Computed values

With DFT-r2SCAN, we obtain for brookite TiO2 in Pbca, No. 61 (under uniaxial strain of +1.6% in the [001] direction) a lattice parameter along the a axis of 5.113 Å, a b of 9.135 Å, a c lattice constant of 5.541 Å, a ρ_calc of 4.099 g/cm3, an average nearest-neighbour interatomic distance of 1.877 Å and a d_min(O–first shell) of 1.857 Å. When TiO2 (oP24, Pbca) is measured, a = 9.19 Å (on the paper's own axes). When unstrained TiO2 (brookite, Pbca) is measured, the density is 4.14 g/cm³ (specific gravity of mineral).
Calculations on tetragonal CuTaHf2 in P4/mmm, No. 123 with DFT-r2SCAN yield an E_f of -0.01 eV atom⁻¹.
Calculations on zinc-blende CdSe in F-43m, No. 216 with PBEsol+SOC yield a calculated band gap of 0.30 eV. When CdSe (F-43m) is measured, the band gap is 1.7 eV (zincblende, 300 K).
With PET-OMAD-S (machine-learned potential), we obtain for monoclinic In3GaAs4 in P2/m, No. 10 (at p = 1.5 GPa) a lowest Γ-point phonon frequency excluding acoustic modes (imaginary reported as negative) of 10.99 cm-1.
Calculations on tetragonal Ni2Zr2Y in I4/mmm, No. 139 with RPA@r2SCAN yield an E_f of -0.22 eV atom⁻¹.
With DFT (LDA), we obtain for orthorhombic In3GaSb3As in Pmm2, No. 25 a volume of 30.5 Å³/atom.
Calculations on orthorhombic AlBNP in Pmm2, No. 25 with PET-MAD-S 1.6 (machine-learned potential) (remark: doubtful: it relaxed to a cell whose proportions differ from the given one's by over 8%) yield a volume of 11.3 Å³/atom.
With DFT-HSE06, we obtain for tetragonal Pt4Os in I4/m, No. 87 (remark: without LO-TO splitting) a highest Γ-point phonon frequency of 190 cm-1.
With DFT-PBEsol, we obtain for tetragonal Co3MoTi4 in P4/mmm, No. 123 a bulk modulus K of 190 GPa.
With DFT-PBEsol, we obtain for tetragonal AuB in I4/mmm, No. 139 an electron-phonon resistivity at 300 K of 15.6 μΩ·cm.
Calculations on TiV2N in P4/nmm with PET-OMAD-S (machine-learned potential) (remark: without LO-TO splitting) yield a highest Γ-point phonon frequency of 636 cm-1.
Calculations on orthorhombic Nb6TaTi in Amm2, No. 38 with DFT-HSE06 (remark: without LO-TO splitting) yield a highest Γ-point phonon frequency of 225 cm-1.
Calculations on orthorhombic In6Sb2SeS3 in Amm2, No. 38 with DFT-r2SCAN yield a density of states within about 0.4 eV of the Fermi energy of 0.294 states/eV per atom and a maximum zone-centre phonon frequency ω_max of the modelled cell of 237.0 cm-1.
Calculations on tetragonal In5ZnCa in P4/mmm, No. 123 with vdW-DF (remark: doubtful: it includes the strain energy of another functional's geometry) yield an E_f of -0.12 eV atom⁻¹.
With DFT-r2SCAN, we obtain for YPd2Al3 in P6/mmm (on the lattice of YCu2Al3) an electron-phonon resistivity at 300 K of 13.6 μΩ·cm.
With r2SCAN+D3(BJ), we obtain for TiWS3Se in P3m1 (remark: without LO-TO splitting) a highest Γ-point phonon frequency of 417 cm-1.
With PET-MAD-S 1.6+D3(BJ) (machine-learned potential), we obtain for triclinic PtNa2I2Br4 in P-1, No. 2 a bulk modulus K of 18 GPa.
With PET-OMat-S+D3(BJ) (machine-learned potential), we obtain for tetragonal GeSi4C4Sn in I-4, No. 82 (under uniaxial strain of +1.5% in the [001] direction) a mean κ_lat (T = 300 K) of 70.89 W m⁻¹ K⁻¹, a basal-plane (⊥ c) lattice thermal conductivity at T = 300 K of 72.56 W m⁻¹ K⁻¹, a lattice thermal conductivity parallel to c (300 K) of 67.54 W m⁻¹ K⁻¹ and an average κL at 300 K (isotopically pure) of 80.22 W m⁻¹ K⁻¹.
With rVV10, we obtain for tetragonal PtTe2 in I4/mmm, No. 139 a density of states within about 0.2 eV of the Fermi energy of 0.704 states/eV per atom.
Calculations on cubic Sn3Cu4Mg4Sb in P-43m, No. 215 with DFT-PBEsol yield a volume of 19.4 Å³/atom.
Calculations on W3Te4 in P63/m (on the lattice of Nb3Te4) with DFT-HSE06 yield a density of states within about 0.4 eV of the Fermi energy of 0.547 states/eV per atom.
Calculations on monoclinic WCa3O6 in P21/c, No. 14 with HSEsol+SOC yield a calculated band gap of 4.70 eV. Experiment gives it a band gap of 3.6 eV (powder, diffuse reflectance).
Calculations on cubic Cu4AlTa in F-43m, No. 216 with DFT-PBEsol yield a volume of 12.9 Å³/atom.
Calculations on cubic RuTiLiP in F-43m, No. 216 with DFT-PBEsol (remark: without LO-TO splitting) yield a highest Γ-point phonon frequency of 462 cm-1.